Task: estimate the r2SCAN result for V6Cr2Mo3In (space group #71).
Answer: unit-cell parameter a 4.304 angstrom, lattice constant b 6.111 angstrom, cell parameter along the c axis 12.78 angstrom, calculated density 8.023 g/cm3, average nearest-neighbor distance 2.557 angstrom and shortest center-to-vertex distance in the Mo coordination polyhedron 2.539 angstrom

Q: What does r2SCAN+rVV10 give for ScSb3Se6 (space group R-3m) (+1% biaxial strain in the (0001) plane)?
A: The unit-cell parameter a is 4.028 angstrom, the cell parameter along the c axis is 114.8 angstrom, the calculated density is 5.460 g/cm3, the average nearest-neighbor distance is 2.787 angstrom, the shortest center-to-vertex distance in the Sc coordination polyhedron is 2.639 angstrom and the d_max from Sc to its first coordination shell is 2.883 angstrom.

Task: estimate the r2SCAN result for TiNb3CN3 (space group #160) ((10-10)-plane biaxial strain: -3%).
Answer: unit-cell parameter a 3.142 angstrom, cell parameter along the c axis 29.55 angstrom, calculated density 7.719 g/cm3, average nearest-neighbor distance 2.128 angstrom, shortest center-to-vertex distance in the Ti coordination polyhedron 2.061 angstrom and d_max from Ti to its first coordination shell 2.228 angstrom

Q: What does PBEsol give for CoPt4 (space group #139) ((001)-plane biaxial strain: -1.6%)?
A: The unit-cell parameter a is 2.677 angstrom, the cell parameter along the c axis is 19.54 angstrom, the calculated density is 19.90 g/cm3, the average nearest-neighbor distance is 2.630 angstrom, the shortest center-to-vertex distance in the Co coordination polyhedron is 2.599 angstrom and the d_max from Co to its first coordination shell is 2.677 angstrom.

Q: What does r2SCAN give for C2Si3 (space group #74)?
A: The unit-cell parameter a is 3.175 angstrom, the lattice constant b is 3.229 angstrom, the cell parameter along the c axis is 24.01 angstrom, the calculated density is 2.923 g/cm3, the average nearest-neighbor distance is 1.894 angstrom and the shortest center-to-vertex distance in the Si coordination polyhedron is 1.893 angstrom.

Task: estimate the HSE06 result for GeSi5 (space group #13) ((001)-plane biaxial strain: +1%).
Answer: unit-cell parameter a 5.530 angstrom, lattice constant b 5.530 angstrom, cell parameter along the c axis 8.609 angstrom, calculated density 2.838 g/cm3, average nearest-neighbor distance 2.373 angstrom and shortest center-to-vertex distance in the Ge coordination polyhedron 2.405 angstrom

Task: estimate the r2SCAN result for BaCu2P2 (space group I4/mmm).
Answer: unit-cell parameter a 4.000 angstrom, cell parameter along the c axis 12.03 angstrom, calculated density 5.633 g/cm3, average nearest-neighbor distance 2.542 angstrom, shortest center-to-vertex distance in the Ba coordination polyhedron 3.347 angstrom and d_max from Ba to its first coordination shell 3.611 angstrom

Task: estimate the r2SCAN result for TiTaMoIr (space group F-43m).
Answer: unit-cell parameter a 6.306 angstrom, calculated density 13.70 g/cm3 and average nearest-neighbor distance 2.730 angstrom

Task: estimate the r2SCAN result for a two-dimensional structure of MgC12.
Answer: unit-cell parameter a 4.312 angstrom, average nearest-neighbor distance 1.504 angstrom and vertical distance between the top and bottom atoms 3.724 angstrom

Task: estimate the r2SCAN result for barium iron tantalate (Ba2FeTaO6) (space group #123) ((001)-plane biaxial strain: -1.6%) (remark: not the ground state).
Answer: unit-cell parameter a 3.960 angstrom, cell parameter along the c axis 8.462 angstrom, calculated density 7.601 g/cm3, average nearest-neighbor distance 2.135 angstrom, shortest center-to-vertex distance in the Fe coordination polyhedron 1.980 angstrom and d_max from Fe to its first coordination shell 2.254 angstrom

Task: estimate the PBEsol result for UCo6Ge6 (space group #191) (+0.8% axial strain in the [11-20] direction).
Answer: unit-cell parameter a 5.026 angstrom, cell parameter along the c axis 7.796 angstrom, calculated density 9.954 g/cm3, average nearest-neighbor distance 2.442 angstrom, shortest center-to-vertex distance in the Co coordination polyhedron 2.420 angstrom and d_max from Co to its first coordination shell 2.639 angstrom

Task: estimate the r2SCAN result for cadmium silicon arsenide (CdSiAs2) (space group #38).
Answer: unit-cell parameter a 8.252 angstrom, lattice constant b 8.176 angstrom, cell parameter along the c axis 11.75 angstrom, calculated density 4.865 g/cm3 and average nearest-neighbor distance 2.425 angstrom
Experiment gives CdSiAs2 (chalcopyrite, I-42d) a density of 5.12 g/cm³ (X-ray density, X-ray diffraction).

Q: What does r2SCAN+D3(BJ) give for CS14 (space group #166)?
A: The unit-cell parameter a is 10.73 angstrom, the cell parameter along the c axis is 11.54 angstrom, the calculated density is 1.995 g/cm3, the average nearest-neighbor distance is 1.957 angstrom, the shortest center-to-vertex distance in the C coordination polyhedron is 1.552 angstrom and the d_max from C to its first coordination shell is 1.552 angstrom.
Experiment gives it a = 10.668, c = 11.551 Å (diffraction).

Task: estimate the r2SCAN result for B1 indium arsenide (P = 4 GPa).
Answer: unit-cell parameter a 5.594 angstrom, calculated density 7.200 g/cm3, average nearest-neighbor distance 2.797 angstrom, shortest center-to-vertex distance in the As coordination polyhedron 2.797 angstrom, d_max from As to its first coordination shell 2.797 angstrom and change in cell volume -4.808 %
Experimentally, InAs (F-43m) at ambient pressure has a density of 5.66 g/cm³ (300 K).

Task: estimate the r2SCAN result for HfTi2Ga4 (space group #71).
Answer: unit-cell parameter a 3.179 angstrom, lattice constant b 4.099 angstrom, cell parameter along the c axis 17.61 angstrom, calculated density 8.006 g/cm3, average nearest-neighbor distance 2.583 angstrom and shortest center-to-vertex distance in the Hf coordination polyhedron 2.872 angstrom

Q: What does HSE06 give for K2Li2HfS4 (space group #12)?
A: The unit-cell parameter a is 14.34 angstrom, the lattice constant b is 3.865 angstrom, the cell parameter along the c axis is 7.420 angstrom, the calculated density is 3.432 g/cm3, the average nearest-neighbor distance is 2.567 angstrom and the conventional unit cell angle β is 110.2 degrees.